{"compound": "rhombohedral MgVO₃", "space_group": "No. 161", "method": "r²SCAN", "E_form [eV/atom]": -2.8}
{"compound": "tetragonal KAg₂SiTe₄", "space_group": "No. 121", "method": "r²SCAN", "magnetic moment per atom [μB per atom]": 0.0}
{"compound": "tetragonal PbAl₂S₄", "space_group": "No. 97", "method": "r²SCAN", "ε_∞ (r2SCAN)": 6.28}
{"compound": "rhombohedral CaCO₃", "space_group": "No. 160", "observed": "CaCO3 (R-3c): volume = 12.27 Å³/atom (diffraction)", "method": "r²SCAN", "V/N [Å³/atom]": 11}
{"compound": "orthorhombic LiCoN", "space_group": "No. 62", "method": "r²SCAN", "calculated density [g/cm³]": 4.82, "decomposition energy ΔE_d (compound minus competing phases) [meV per atom]": 146, "E_coh [eV/atom]": 3.82, "density of states at the Fermi level [per eV per atom]": 0.03}
{"compound": "VCo", "space_group": "P4/mmm", "method": "GGA-PBE", "theoretical band gap [eV]": 0.0}
{"compound": "triclinic V₄O₄(OH)", "space_group": "No. 1", "method": "r²SCAN+U", "max. atomic moment [Bohr magnetons]": 2.08, "volume magnetization μ_0M [T]": 0.00, "magnetic energy difference ΔE = E_other − E_FM (lowest-energy other order) [meV per magnetic atom]": -169.6}
{"compound": "Nb2V4BeAl", "space_group": "P4/mmm", "method": "r²SCAN", "max. atomic moment [Bohr magnetons]": 1.93, "volume magnetization μ_0M [T]": 0.00, "magnitude of the spin polarisation of the Fermi-level density of states [%]": 0.0, "magnetic energy difference ΔE = E_other − E_FM (lowest-energy other order) [meV per magnetic atom]": -250}
{"compound": "orthorhombic KInSn₂S₆", "space_group": "No. 63", "method": "r²SCAN+rVV10", "E_form [eV/atom]": -0.8}
{"compound": "monoclinic HfGeF₈", "space_group": "No. 15", "method": "r²SCAN+rVV10", "B_0 [GPa]": 82}
{"compound": "Na3GdO3", "space_group": "I4132", "method": "r²SCAN", "max. atomic moment [Bohr magnetons]": 6.86, "volume magnetization μ_0M [T]": 0.00, "magnetic energy difference ΔE = E_other − E_FM (lowest-energy other order) [meV per magnetic atom]": -2}
{"compound": "triclinic Rb₃Co₃F₁₄", "space_group": "No. 2", "method": "r²SCAN0", "bandgap calculated with the r²SCAN0 hybrid functional [eV]": 5.32}